First-principles data

SevenNet-0 (machine-learned potential) run on Ni2CoPd (space group P-6m2, #187) (remark: without LO-TO splitting) finished: highest phonon wavenumber at q = 0 (without LO–TO splitting) = 297 1/cm
PET-OMat-S+D3(BJ) (machine-learned potential) run on WMoO4 (space group P-6m2, #187) (remark: without LO-TO splitting) finished: highest phonon wavenumber at q = 0 (without LO–TO splitting) = 716 1/cm
DFT (LDA) run on SnO2 (space group P3121) (remark: without LO-TO splitting) finished: highest phonon wavenumber at q = 0 (without LO–TO splitting) = 740 1/cm; vs experimental value: SnO2 (rutile, P42/mnm): highest zone-centre phonon 777 cm⁻¹ (single crystal, B2g mode)
DFT-PBEsol run on NaBi3 (space group Pm-3m) (remark: without LO-TO splitting) finished: highest phonon wavenumber at q = 0 (without LO–TO splitting) = 139 1/cm
DFT (r2SCAN) run on InGaN2 (space group P-4m2, #115), +4.5% uniaxial deformation along [001] (remark: without LO-TO splitting) finished: highest phonon wavenumber at q = 0 (without LO–TO splitting) = 628 1/cm
DFT-PBE run on NbP (space group I4_1md, #109), biaxial ε∥ = +1.5%, (100) plane (remark: without LO-TO splitting) finished: highest phonon wavenumber at q = 0 (without LO–TO splitting) = 374 1/cm; vs experimental value: unstrained NbP (non-centrosymmetric body-centred tetragonal (NbAs type), I41md): highest zone-centre phonon 389.2 cm⁻¹ (single crystal, 300 K, polarized micro-Raman)
DFT-PBEsol run on Al2AsSb (space group P3m1), -2% biaxial strain in the (0001) plane (remark: without LO-TO splitting) finished: highest phonon wavenumber at q = 0 (without LO–TO splitting) = 364 1/cm
DFT-PBEsol run on Cu3Cl2Br (space group I4/mmm, #139) (remark: without LO-TO splitting) finished: highest phonon wavenumber at q = 0 (without LO–TO splitting) = 211 1/cm
WC run on InGaPAs (space group Pmm2) (remark: without LO-TO splitting) finished: highest phonon wavenumber at q = 0 (without LO–TO splitting) = 321 1/cm
MACE-MPA-0 (machine-learned potential) run on KLaHf2O6 (space group Pmm2, #25) (remark: without LO-TO splitting) finished: highest phonon wavenumber at q = 0 (without LO–TO splitting) = 761 1/cm
DFT (r2SCAN) run on GeSi7 (space group Pm), -2.4% uniaxial strain along [001] (remark: without LO-TO splitting) finished: highest phonon wavenumber at q = 0 (without LO–TO splitting) = 518 1/cm
Stillinger-Weber (force field) run on Cd3Hg3SeTe5 (space group Cm, #8) (remark: without LO-TO splitting) finished: highest phonon wavenumber at q = 0 (without LO–TO splitting) = 201 1/cm
PET-OMat-S (machine-learned potential) run on Ga3AlN2P2 (space group P3m1) (remark: without LO-TO splitting) finished: highest phonon wavenumber at q = 0 (without LO–TO splitting) = 667 1/cm
EAM (force field) run on Zr3Ag (space group Pm-3m), -1.5% biaxial strain in the (001) plane (remark: without LO-TO splitting) finished: highest phonon wavenumber at q = 0 (without LO–TO splitting) = 203 1/cm
DFT-PBEsol run on Al4SbAs3 (space group P-43m, #215), biaxial ε∥ = -0.75%, (001) plane (remark: without LO-TO splitting) finished: highest phonon wavenumber at q = 0 (without LO–TO splitting) = 384 1/cm
rVV10 run on CdSnO2 (space group P4mm, #99) (remark: without LO-TO splitting) finished: highest phonon wavenumber at q = 0 (without LO–TO splitting) = 457 1/cm
DFT-PBE run on SnSi3Ge4 (space group P-43m) (remark: without LO-TO splitting) finished: highest phonon wavenumber at q = 0 (without LO–TO splitting) = 376 1/cm
DFT-PBE run on Lu2O2S (space group P-3m1, #164) (remark: without LO-TO splitting) finished: highest phonon wavenumber at q = 0 (without LO–TO splitting) = 480 1/cm
Tersoff (force field) run on Ge3Si (space group P3m1, #156), -0.5% uniaxial deformation along [0001] (remark: without LO-TO splitting) finished: highest phonon wavenumber at q = 0 (without LO–TO splitting) = 431 1/cm
SevenNet-l3i5 (machine-learned potential) run on Nb4AsP3 (space group Pmm2, #25) (remark: without LO-TO splitting) finished: highest phonon wavenumber at q = 0 (without LO–TO splitting) = 332 1/cm
MACE-MPA-0 (machine-learned potential) run on Cd2STe (space group P3m1, #156) (remark: without LO-TO splitting) finished: highest phonon wavenumber at q = 0 (without LO–TO splitting) = 227 1/cm
DFT (r2SCAN) run on NiB (space group P6_3/mmc, #194) (remark: without LO-TO splitting) finished: highest phonon wavenumber at q = 0 (without LO–TO splitting) = 1000 1/cm
vdW-DF-cx run on fluorite-type PtGa2 (space group Fm-3m, #225) (remark: without LO-TO splitting) finished: highest phonon wavenumber at q = 0 (without LO–TO splitting) = 171 1/cm
DFT (LDA) run on rh-In2O3 (remark: without LO-TO splitting) finished: highest phonon wavenumber at q = 0 (without LO–TO splitting) = 608 1/cm; vs experimental value: highest zone-centre phonon 590 cm⁻¹ (the highest Raman-active mode, of Eg symmetry, at room temperature, by Raman scattering, on a powder)